First-principles data

Formula, Space group, expt., Theory, Result
LiZnHB2O5, "P1, No. 1", -, r²SCAN, magnetization M 0.00 μB per atom
RhIn4, "Im-3m, No. 229", -, "the learned potential PET-MAD, at its own relaxed structure and not DFT's", MLIP-relaxed volume 23.95 Å³ per atom; formation energy from a machine learning potential at its own optimized geometries -0.229 eV atom⁻¹; MLIP energy above competing phases (MLIP-relaxed structures) 88 meV per atom
FeO, P2/m, FeO (Fm-3m): formation enthalpy = -272 kJ/mol, r²SCAN+U, formation enthalpy -1.26 eV atom⁻¹
CsZr2Se6, "Immm, No. 71", -, r²SCAN, formation enthalpy -1.36 eV atom⁻¹
Zr5S9Cl2, C2/m, -, r²SCAN+rVV10, formation enthalpy -1.81 eV atom⁻¹
YSc2ZrN4, "I4/mmm, No. 139", -, r²SCAN, bulk modulus B_0 214 GPa
Li2MgSnSe4, "Pmn21, No. 31", -, r²SCAN+rVV10, magnetization M 0.00 μB per atom
KFeO2, R32, KFeO2 (Pbca): volume = 15.55 Å³/atom (diffraction), r²SCAN+U, average volume per atom 18.6 Å³ per atom
EuTl3, "Pm-3m, No. 221", -, r²SCAN, magnetization M 0.00 μB per atom
Sc2MgPt2, "P4/mbm, No. 127", -, r²SCAN, average volume per atom 19.0 Å³ per atom
CuCdPS4, Pna21, -, r²SCAN, average volume per atom 20.7 Å³ per atom
Cs2NaAcI6, P21/c, -, HSE, calculated VBM–CBM gap 4.45 eV